When trigonal Ga2Al2N3P [P3m1, no. 156] is calculated with DFT (LDA), the density of states N(E) averaged over approximately E_F ± 0.2 eV is 0.048 states/eV per atom.
We ran DFT-r2SCAN on AlB2-type chromium diboride (under biaxial strain of +2.25% in the (11-20) plane) and found that its density of states N(E) averaged over approximately E_F ± 0.2 eV is 0.380 states/eV per atom, its Fermi velocity averaged over the Fermi surface is 3.381 10⁵ m/s, its spin polarization near the Fermi level is 63.95 %, its maximum local spin moment is 2.175 Bohr magnetons, its E(ε) − E(0) is 12.95 meV per atom and its average of the two in-plane principal stresses (tension taken as positive) is 11.43 GPa. In experiments on CrB2 (P6/mmm), the ordered moment is 0.5 μB (for Cr, in a cycloidal order, by neutron scattering, on a very thin sample).
When orthorhombic MoAl2 [Cmcm, no. 63] is calculated with DFT (LDA), the density of states N(E) averaged over approximately E_F ± 0.2 eV is 0.305 states/eV per atom.
When tetragonal TaNbSi2P2 [P4mm, no. 99] is calculated with DFT-r2SCAN, the density of states N(E) averaged over approximately E_F ± 0.2 eV is 0.235 states/eV per atom, the direction-averaged Drude plasma frequency is 2.596 eV, the ab-plane unscreened plasma frequency is 2.595 eV, the c-axis Drude plasma frequency is 2.598 eV, the directionally averaged resistivity–mean free path product is 33.74 10⁻¹⁶ Ω m² and the basal-plane ρλ is 31.75 10⁻¹⁶ Ω m².
When orthorhombic Ti3MoSi2 [Fmm2, no. 42] (-1% uniaxial strain parallel to [010]) is calculated with DFT-r2SCAN, the density of states N(E) averaged over approximately E_F ± 0.2 eV is 0.718 states/eV per atom, the E(ε) − E(0) is 1.374 meV per atom and the σ (uniaxial, tension positive) is -3.031 GPa.
We ran optB88-vdW on cubic TaZnRhAl [F-43m, no. 216] and found that its density of states N(E) averaged over approximately E_F ± 0.2 eV is 0.568 states/eV per atom and its Fermi velocity averaged over the Fermi surface is 3.880 10⁵ m/s.
When cubic Mn2FeGa [F-43m, no. 216] is calculated with DFT (LDA) (remark: doubtful), the density of states N(E) averaged over approximately E_F ± 0.2 eV is 1.041 states/eV per atom, the Fermi velocity averaged over the Fermi surface is 1.260 10⁵ m/s, the spin polarization near the Fermi level is 86.33 % and the maximum local spin moment is 2.576 Bohr magnetons.
When L12 PtNi3 is calculated with optB86b-vdW+SOC, the density of states N(E) averaged over approximately E_F ± 0.2 eV is 1.704 states/eV per atom, the maximum local spin moment is 0.628 Bohr magnetons and the maximum magnitude of the site-projected orbital moment is 0.099 Bohr magnetons.
When AgAuSn8 [C222] (+2% biaxial strain in the (100) plane) is calculated with DFT-HSE06 (remark: doubtful), the density of states N(E) averaged over approximately E_F ± 0.2 eV is 0.403 states/eV per atom and the E(ε) − E(0) is 5.032 meV per atom.
When Sr2ZrFeO6 [Fm-3m] is calculated with MS-B86bl, the density of states N(E) averaged over approximately E_F ± 0.2 eV is 0.391 states/eV per atom, the spin polarization near the Fermi level is -100 % and the maximum local spin moment is 1.664 Bohr magnetons.
We ran DFT-PBEsol on cubic NbNiSn [F-43m, no. 216] (at a pressure of 3 GPa) and found that its density of states N(E) averaged over approximately E_F ± 0.2 eV is 1.209 states/eV per atom and its Fermi velocity averaged over the Fermi surface is 2.339 10⁵ m/s.
We ran r²SCAN+D3(BJ) on CrB-type vanadium monoboride (under biaxial strain of -1.2% in the (100) plane) and found that its density of states N(E) averaged over approximately E_F ± 0.2 eV is 0.274 states/eV per atom, its Fermi velocity averaged over the Fermi surface is 4.254 10⁵ m/s, its E(ε) − E(0) is 5.626 meV per atom and its average of the two in-plane principal stresses (tension taken as positive) is -8.617 GPa.
We ran DFT (LDA) on trigonal ZrWSe2Te2 [P3m1, no. 156] and found that its density of states N(E) averaged over approximately E_F ± 0.2 eV is 0.355 states/eV per atom.
When orthorhombic MoPd [Pmma, no. 51] is calculated with HISS, the density of states N(E) averaged over approximately E_F ± 0.2 eV is 0.487 states/eV per atom and the Fermi velocity averaged over the Fermi surface is 5.404 10⁵ m/s.
When monoclinic Ta5W [C2/m, no. 12] is calculated with DFT-r2SCAN, the density of states N(E) averaged over approximately E_F ± 0.2 eV is 1.063 states/eV per atom.
When hexagonal Ti4SbN2S [P-6m2, no. 187] is calculated with DFT-HSE06, the density of states N(E) averaged over approximately E_F ± 0.2 eV is 0.324 states/eV per atom.